* orthorhombic W₂Si₃C₅ [Imm2, orthorhombic]: MACE-MPA-0 (machine-learned potential) shear modulus (Hill average) 78.67 GPa, Young's modulus (Hill average) 208.4 GPa, Poisson's ratio (Hill average) 0.324, longitudinal speed of sound in a polycrystal 6.416 km/s, transverse speed of sound in a polycrystal 3.272 km/s, elastic Debye temperature 482.6 K
* tetragonal hafnium telluride Hf₃Te₂ [I4/mmm, tetragonal]: LDA density of states within about 0.2 eV of the Fermi level 0.483 states/eV per atom
* tetragonal barium manganese nickel phosphide BaMnNiP₂ [I4̄m2, tetragonal], +4.5% shear, axes [001] and [100]: vdW-DF2 calculated band gap 0.00 eV
* orthorhombic intermetallic MnFe₃Pd₃Ni [Pmm2, orthorhombic], external pressure of 8 GPa: r²SCAN lattice constant a 2.682 Å, lattice constant b 3.595 Å, lattice constant c 10.67 Å, density 9.687 g/cm³, mean distance to the nearest neighbour 2.579 Å, shortest distance from Fe to its first shell of neighbours 2.524 Å
* orthorhombic Na₂CuSbS₄ [Amm2, orthorhombic]: r²SCAN lattice constant a 4.253 Å, lattice constant b 7.782 Å, lattice constant c 12.14 Å, density 2.972 g/cm³, mean distance to the nearest neighbour 2.435 Å, shortest distance from Cu to its first shell of neighbours 2.281 Å
* tetragonal CsIF [I4/mmm, tetragonal]: r²SCAN elastic Debye temperature 127.9 K
* orthorhombic BAl₃P₂As₂ [Cmm2, orthorhombic]: GFN1-xTB (tight binding) (remark: without LO-TO splitting) top optical phonon 499 cm-1
* monoclinic silver nickel fluoride AgNiF₄ [P2₁/c, monoclinic], up-up-down-down magnetic structure: r²SCAN net moment 0.00 μB/atom
* N-Nb₂O₅, (001) in-plane biaxial strain of -1.2%: r2SCAN+rVV10 calculated smallest direct gap 2.670 eV; vs lab value: unstrained Nb2O5 (orthorhombic, Pbam): band gap 3.5 eV
* trigonal Sb₄TeSe₃Cl₄ [P3m1, trigonal], keeping the Sb₄TeSe₃Br₄ lattice: TM hole mass (harmonic mean over directions) 1.204 m_e
* cubic intermetallic MoPt₁₂ [Im3̄, cubic]: EAM (force field) lowest optical phonon at the zone centre (negative if imaginary) 54.86 cm⁻¹
* orthorhombic barium calcium cadmium antimonide BaCaCdSb₂ [Cmc2₁, orthorhombic], uniaxial [100] strain of +3%: HSE lattice constant a 4.901 Å, lattice constant b 18.56 Å, lattice constant c 7.435 Å, density 5.237 g/cm³, mean distance to the nearest neighbour 3.094 Å, shortest distance from Ca to its first shell of neighbours 3.181 Å
* monoclinic In₃Al₃Se₂Te₄ [Cm, monoclinic]: r2SCAN+D3(BJ) calculated smallest direct gap 1.585 eV
* triclinic Ag₆BiSbTe₄Se₄ [P1, triclinic]: GGA-PBEsol energy of formation -0.01 eV/atom
* rhombohedral tungsten tantalum vanadium carbide WTa₂VC₃ [R3m, rhombohedral]: PET-OMat-S (machine-learned potential) energy of formation -0.43 eV/atom
* tetragonal intermetallic Ru₃Mo₄ [I4/mmm, tetragonal]: HSE volume 14.8 Å³/atom
* InYPo2 [R-3m]: GGA-PBEsol bulk modulus 33 GPa
* hexagonal SiSe₂ [P6₃22, hexagonal]: HSE calculated band gap 1.05 eV; vs lab value: SiSe2 (phase not stated): band gap 2.4 eV
* TaTe2 [R-3m]: HSE12 calculated band gap 0.00 eV; vs lab value: TaTe2 (C2/m): band gap 0 eV (metallic, no gap)
* Y2Pd3ZnSi4 [P-4m2], +2% biaxial strain in the (001) plane: HSE volume 17.3 Å³/atom
* rhombohedral SbSe₂ [R3̄m, rhombohedral]: HSE12s density of states within about 0.2 eV of the Fermi level 0.567 states/eV per atom
* trigonal cesium tantalum iodide Cs₂TaI₆ [P3̄m1, trigonal]: GGA-PBEsol energy of formation -1.12 eV/atom
* tetragonal silver indium tin antimonide Ag₄InSn₂Sb [I4/mmm, tetragonal]: LDA energy of formation 0.15 eV/atom
* monoclinic BaCdGeS₄ [P2₁/m, monoclinic]: GGA-PBEsol hole mass (harmonic mean over directions) 0.766 m_e, median energy of the optical transitions 5.591 eV
* Ir7Ga [Fm-3m]: SevenNet-0 (machine-learned potential) bulk modulus 299 GPa
* orthorhombic Ta₄ReWMnFe [Pmm2, orthorhombic]: HSE (remark: doubtful) energy of formation -0.03 eV/atom
* tetragonal intermetallic TiMnIrRu [P4/nmm, tetragonal]: r²SCAN density 11.51 g/cm³, mean distance to the nearest neighbour 2.643 Å
* tetragonal strontium aluminum tantalum oxide Sr₂AlTaO₆ [P4/mmm, tetragonal], P4/mmm (form 2) before relaxation: HSE density 6.611 g/cm³, mean distance to the nearest neighbour 2.083 Å, lattice constant a 3.924 Å, lattice constant c 7.816 Å, shortest distance from Al to another atom 1.953 Å
* orthorhombic intermetallic Ba₂LaAu [Pmmn, orthorhombic]: SG4 density of states within about 0.2 eV of the Fermi level 1.473 states/eV per atom
* tetragonal tantalum nickel germanide TaNiGe [P4/nmm, tetragonal]: r2SCAN+rVV10 calculated band gap 0.00 eV
* Cd3SnSe3Te [Amm2]: WC density of states within about 0.2 eV of the Fermi level 0.153 states/eV per atom
* trigonal indium yttrium aluminum nitride InYAl₂N₄ [P3m1, trigonal], (0001) in-plane biaxial strain of +3%: GW (G₀W₀@PBEsol) calculated band gap 2.20 eV